DFT results

P2S3 in C2
functional: r²SCAN+D4
D_calc: 2.24 g cm⁻³
energy above the convex hull of competing phases: 35 meV atom⁻¹

Sr3Nd2Al2O9 in I4/mmm, No. 139
functional: r²SCAN+rVV10
mean atomic volume: 13.0 Å³/atom

Zr2PN in P63/mmc, No. 194
functional: r²SCAN+rVV10
mean atomic volume: 15.1 Å³/atom

Be2SiC2 in P42/nmc
functional: PBEsol, Reuss's bound at 300 K
B_R (300 K, PBEsol): 188.8 GPa

Li8Ta2O5F4 in P2/m, No. 10
functional: r²SCAN+rVV10 with independent particles and HSE06's gap, where absorption reaches 1 per μm
absorption onset (α = 1 μm⁻¹): 2.92 eV

CsPdPSe4 in I4/mcm
functional: HSE06
calculated minimum vertical gap between the valence and conduction bands: 2.44 eV

Zr3In in I4/mmm, No. 139
functional: r2SCAN
D_calc: 7.16 g cm⁻³
energy above the convex hull of competing phases: 23 meV atom⁻¹
E_coh: 5.14 eV atom⁻¹
N(E_F): 0.85 per eV per atom

HoCoPd6 in Fm-3m
functional: r2SCAN
mean atomic volume: 15.6 Å³/atom

TlInS in P31m, No. 157
functional: vdW-DF3-opt2
net magnetization: 0.00 μ_B/atom

PbZn(BO3)Br in P3, No. 143
functional: HSE06
calculated minimum vertical gap between the valence and conduction bands: 5.17 eV

TlPbSCl in Cmcm
functional: r²SCAN+rVV10
net magnetization: 0.00 μ_B/atom

LaIO4 in Pc, No. 7
functional: r²SCAN+D4
D_calc: 5.94 g cm⁻³
energy above the convex hull of competing phases: 41 meV atom⁻¹

pyrochlore Sm2Zr2O7
functional: r2SCAN
static dielectric constant: 35.8
experiment: static permittivity = 20.5 (ceramic)

PbLa2S4 in Cc, No. 9
functional: DD-r²SCANH with spin-orbit coupling
calculated band-gap energy: 2.43 eV

(HF)2(CO2) in Cm, No. 8
functional: r²SCAN+rVV10
calculated band-gap energy: 7.24 eV

AgP8I in Pm
functional: r2SCAN
average effective mass of the heavier carrier: 0.37 m₀

CsLiHf2S5 in C2/m, No. 12
functional: r²SCAN+rVV10
ΔE_f: -1.79 eV atom⁻¹

Li2ZnCl4 in Pmn21, No. 31
functional: r²SCAN+rVV10
remark: without LO-TO splitting
highest optical phonon frequency at Γ: 400 cm-1
experiment: Li2ZnCl4 (Fd-3m): highest zone-centre phonon = 291 cm⁻¹ (powder, FT-Raman spectroscopy)

TlAg5CdSe4 in Cm, No. 8
functional: r2SCAN
ε_∞: 11.49

Bi2Ta3S6 in P63/mcm
functional: optB86b-vdW
net magnetization: 0.00 μ_B/atom

KAgF4 in C2/m, No. 12
functional: HSE06, on the structure from r²SCAN, of the electrons alone, at long wavelengths
HSE06 birefringence: 0.231
n (HSE06): 1.508

Na4Al3Si3O12(NO3) in Ccc2, No. 37
functional: r2SCAN
net magnetization: 0.00 μ_B/atom

La3ThO4F5 in P-43m
functional: HSE06
calculated minimum vertical gap between the valence and conduction bands: 6.23 eV
calculated band gap with SOC: 6.05 eV

LiNdTi2O6 in R3, No. 146
functional: HSE06
remark: 4f levels left out
calculated band-gap energy: 4.37 eV